{"formula": "C2 Hf1 Si1", "sg": "P3m1, no. 156", "case": "-1.5% biaxial strain in the (0001) plane", "xc": "GGA-PBE", "average volume per atom [Å³ per atom]": 13}
{"formula": "C12 Li1 Zn1", "sg": "P6/mmm, no. 191", "case": "-1.6% biaxial strain in the (11-20) plane", "xc": "MACE-MPA-0 (machine-learned potential)", "remark": "doubtful: it relaxed to a cell whose proportions differ from the given one's by over 8%", "average volume per atom [Å³ per atom]": 12}
{"formula": "GaAlO3", "sg": "R3c", "case": "+1.6% uniaxial strain along [0001]", "xc": "MACE-MPA-0 (machine-learned potential)", "average volume per atom [Å³ per atom]": 9}
{"formula": "N2 O3 Rb2 S1 Se2", "sg": "Pm, no. 6", "case": "+0.8% biaxial strain in the (001) plane", "xc": "GGA-PBEsol", "average volume per atom [Å³ per atom]": 24}
{"formula": "ordered Ge₀.₅Sn₀.₅SSe", "sg": "P3m1, no. 156", "xc": "rev-vdW-DF2", "average volume per atom [Å³ per atom]": 23}
{"formula": "gamma-MoC", "sg": "P6̄m2, no. 187", "xc": "PET-OMAD-S (machine-learned potential)", "average volume per atom [Å³ per atom]": 10}
{"formula": "vacancy-ordered double perovskite Cs₂SnCl₆", "sg": "Fm3̄m, no. 225", "case": "-1.5% biaxial strain in the (001) plane", "xc": "AM05", "average volume per atom [Å³ per atom]": 33, "expt.": "unstrained Cs2SnCl6 (Fm-3m): volume = 30.77 Å³/atom (diffraction)"}
{"formula": "Mo1 N2 Ti1", "sg": "P6̄m2, no. 187", "xc": "PET-MAD-S 1.6 (machine-learned potential)", "average volume per atom [Å³ per atom]": 10}
{"formula": "Ge2 Pd1 Pt3 Si2", "sg": "Pm, no. 6", "case": "+1.5% biaxial strain in the (010) plane", "xc": "PET-MAD-S 1.6 (machine-learned potential)", "average volume per atom [Å³ per atom]": 16}
{"formula": "willemite-II Si3N4", "sg": "I-43d", "case": "-4.5% biaxial strain in the (110) plane", "xc": "PET-OMAD-S+D3(BJ) (machine-learned potential)", "average volume per atom [Å³ per atom]": 9, "expt.": "unstrained Si3N4 (P63/m): volume = 10.39 Å³/atom (150 K, diffraction)"}
{"formula": "cubic perovskite SrCoO₃", "sg": "Pm3̄m, no. 221", "case": "+1% biaxial strain in the (111) plane", "xc": "SevenNet-l3i5 (machine-learned potential)", "average volume per atom [Å³ per atom]": 12, "expt.": "unstrained SrCoO3 (Pm-3m): volume = 11.23 Å³/atom (diffraction)"}
{"formula": "SnWO5", "sg": "Pm", "case": "+1.6% biaxial strain in the (001) plane", "xc": "r²SCAN", "average volume per atom [Å³ per atom]": 14}
{"formula": "ordered SnS₁.₅Se₀.₅", "sg": "P3m1, no. 156", "case": "at 1.5 GPa", "xc": "r2SCAN+D3(BJ)", "average volume per atom [Å³ per atom]": 23}
{"formula": "HfZr2CN2", "sg": "P3m1", "case": "at 6 GPa", "xc": "PET-OMat-S (machine-learned potential)", "average volume per atom [Å³ per atom]": 12}
{"formula": "Hf1 O4 V1", "sg": "Cmmm, no. 65", "case": "-1% uniaxial strain along [001]", "xc": "GGA-PBE", "average volume per atom [Å³ per atom]": 11}
{"formula": "ReMo3S8", "sg": "Imm2", "xc": "DFT-LDA", "average volume per atom [Å³ per atom]": 17}
{"formula": "Ge1 N4 Si2", "sg": "Pm, no. 6", "case": "-0.8% uniaxial strain along [001]", "xc": "GGA-PBEsol", "average volume per atom [Å³ per atom]": 11}
{"formula": "ordered AgTa₀.₅Nb₀.₅O₃", "sg": "R3, no. 146", "case": "+1.5% biaxial strain in the (0001) plane", "xc": "GGA-PBEsol", "average volume per atom [Å³ per atom]": 12}
{"formula": "S2 Se2 Sn1 V1", "sg": "P3̄m1, no. 164", "xc": "PBE+D3(BJ)", "average volume per atom [Å³ per atom]": 21}
{"formula": "I1 O4 Rb1", "sg": "F4̄3m, no. 216", "case": "at 6 GPa", "xc": "MACE-MPA-0 (machine-learned potential)", "average volume per atom [Å³ per atom]": 20, "expt.": "I1 O4 Rb1 (I41/a) at ambient pressure: volume = 19.04 Å³/atom (diffraction)"}
{"formula": "Ge1 Sb1", "sg": "Fm3̄m, no. 225", "xc": "GGA-PBEsol", "average volume per atom [Å³ per atom]": 23}
{"formula": "α-Sn", "xc": "LAK", "average volume per atom [Å³ per atom]": 38, "expt.": "volume = 34.19 Å³/atom (diffraction)"}
{"formula": "ordered Mg₀.₇₅Cd₀.₂₅O", "sg": "Cm, no. 8", "xc": "SevenNet-l3i5 (machine-learned potential)", "average volume per atom [Å³ per atom]": 13}
{"formula": "SnGeSi4", "sg": "Cm", "xc": "MACE-MPA-0 (machine-learned potential)", "average volume per atom [Å³ per atom]": 25}
{"formula": "Hf1 Mn1 O6 Sr2", "sg": "P4/mmm, no. 123", "xc": "PET-OMat-S (machine-learned potential)", "remark": "not the ground state", "average volume per atom [Å³ per atom]": 13}
{"formula": "Fe3O4", "sg": "F-43m", "xc": "GGA-PBE", "average volume per atom [Å³ per atom]": 11, "expt.": "volume = 10.56 Å³/atom (diffraction)"}
{"formula": "FeNi3", "sg": "Pmmm", "xc": "GGA-PBEsol", "average volume per atom [Å³ per atom]": 11, "expt.": "FeNi3 (Pm-3m): volume = 11.14 Å³/atom (diffraction)"}
{"formula": "Ge2Sc2Te5", "sg": "P-3m1", "xc": "r2SCAN+rVV10", "average volume per atom [Å³ per atom]": 28}
{"formula": "Fe2 Ni9 Pt1", "sg": "P4/mmm, no. 123", "case": "+3% biaxial strain in the (100) plane", "xc": "MACE-MPA-0 (machine-learned potential)", "average volume per atom [Å³ per atom]": 12}
{"formula": "HgO", "sg": "F-43m", "xc": "revPBE", "average volume per atom [Å³ per atom]": 19, "expt.": "HgO (Imm2): volume = 16.13 Å³/atom (diffraction)"}
{"formula": "C4 Nb1 Ta2 Ti1", "sg": "C2/m, no. 12", "xc": "PET-MAD-S 1.6 (machine-learned potential)", "average volume per atom [Å³ per atom]": 11}
{"formula": "Ag2 Al1 Co1", "sg": "P3m1, no. 156", "xc": "PET-OMat-S (machine-learned potential)", "average volume per atom [Å³ per atom]": 15}